Formula	Theory	Remark	Static relative permittivity	measured
calcite-type MgCO$_{3}$	r2SCAN+rVV10	-	6.4	static permittivity = 8.1 (291 K, at 0.2 MHz)
CaO	r2SCAN meta-GGA	-	14.2	static permittivity = 12 (NaCl type)
α-Sb$_{2}$Te$_{3}$	RPBE	it relaxed far from the starting structure	87.0	static permittivity = 36.5 (along c)
hexagonal perovskite Ta$_{4}$Ba$_{5}$O$_{15}$	GGA-PBE	-	54.2	static permittivity = 30 (ceramic, at microwave frequencies)